First-principles data

* Ga4 In1 P2 Sb3 in R3m, in the unit cell of InGa4P2As3: AM05 density of states within about 0.2 eV of the Fermi level 0.025 states/eV per atom
* Ca1 Hg1 O2 in R-3m, under uniaxial strain of +4.5% in the [11-20] direction: DFT-HSE06 volume 18.1 Å³ per atom
* C1 N3 Ti1 W3 in P-6m2: DFT-r2SCAN formation energy -0.77 eV per atom
* Cu1 In3 Ni1 in P3m1: r²SCAN+rVV10 density of states within about 0.2 eV of the Fermi level 0.196 states/eV per atom
* Co4NiPd3Si4 in I-42m, on the lattice of Pt4NiPd3Si4: DFT (LDA) net magnetic moment 0.17 μB per atom
* Ru3 Si4 W1 in R3: optB88-vdW density of states within about 0.2 eV of the Fermi level 0.581 states/eV per atom
* Au1 Ru1 V1 Zn1 in F-43m: DFT-HSE06 net magnetic moment 0.50 μB per atom
* Ag1 Br1 Ca1 Se1 in R-3m: HSE06+D3 volume 26.8 Å³ per atom
* Nb11Os in Immm, at 12 GPa: DFT-HSE06 calculated band gap 0.00 eV
* 3C-SiC, +0.75% shear, axes [110] and [001]: r²SCAN+D4 (remark: without LO-TO splitting) highest zone-center phonon frequency 808 cm⁻¹ [measured: unstrained SiC (3C (zinc blende), F-43m): highest zone-centre phonon = 797.5 cm⁻¹ (292 K, FTIR reflectance)]
* Sb1 Ta1 Ti1 in I4/mmm: WC (remark: doubtful: it includes the strain energy of another functional's geometry) formation energy -0.36 eV per atom
* Hf2 S3 Sn2 Te5 in P1: r²SCAN+D3(BJ) (remark: doubtful: the cell and its end members may not have kept one structure) energy of mixing from HfSnS4 and HfSnTe4 in the C2/m structure 14.54 meV/atom